Calculated properties

With rVV10, we obtain for Sn2Cd2STe2Se in Pm a volume of 29 Å³ per atom.
Calculations on V2CAl in R-3m with SevenNet-0 (machine-learned potential) yield an elastic constant C44 of 46.08 GPa, a Poisson's ratio (Hill average) of 0.364, a longitudinal speed of sound in a polycrystal of 7.053 km/s, a transverse speed of sound in a polycrystal of 3.262 km/s and an elastic Debye temperature of 476.0 K. Measurements on V2CAl (211 MAX phase, P63/mmc) find a Poisson's ratio of 0.2. Measurements on V2CAl (P63/mmc) find a longitudinal speed of sound of 7.989 km/s (polycrystal, ultrasonic speeds of sound), a transverse speed of sound of 4.91 km/s (by ultrasonic pulse echo, on a polycrystal) and a Debye temperature of 696 K (polycrystal, from elastic constants, ultrasonic speeds of sound).
With r2SCAN, we obtain for Ta2VMo3 in P4/mmm a density of 12.21 g/cm³, a mean distance to the nearest neighbour of 2.728 Å, a lattice constant a of 3.169 Å, a lattice constant c of 9.487 Å and a mean distance from the V site to its 8 nearest neighbours of 2.694 Å.
With r2SCAN, we obtain for GdGaO3 in R-3c (remark: without LO-TO splitting) a top optical phonon of 727 cm⁻¹.
With PBEsol, we obtain for MgZnCdSe3 in P21 a mean electronic relative permittivity of 6.321 and a long-wavelength refractive index (mean over directions) of 2.514.
Calculations on Au2S in Pn-3m (at a pressure of 4 GPa) with QSGW yield a theoretical smallest direct gap of 3.794 eV.
With r2SCAN, we obtain for ZnGa2SnN4 in Pmm2 an energy of formation of -0.3 eV per atom.
Calculations on CaNiSi2 in R-3m with PBEsol yield a resistivity at 300 K of 13 μΩ cm.
Calculations on Cs3RbAu2P2 in Pm (under biaxial strain of -3% in the (001) plane) with r2SCAN+SOC yield a theoretical band gap of 0.8 eV.
Calculations on Ba3SnTi2O9 in P-3m1 with HSE12s yield a theoretical band gap of 4.4 eV.
Calculations on CaSc2Cu3 in P4/mmm with r2SCAN yield a density of 4.812 g/cm³, a mean distance to the nearest neighbour of 2.804 Å, a lattice constant a of 3.317 Å, a lattice constant c of 10.05 Å and a mean distance from the Cu site to its first shell of neighbours of 3.028 Å.
Calculations on Ga4Al2P3As3 in P-4m2 with r2SCAN yield a lattice constant a of 3.937 Å, a lattice constant c of 16.67 Å, a density of 4.179 g/cm³ and a mean distance to the nearest neighbour of 2.396 Å.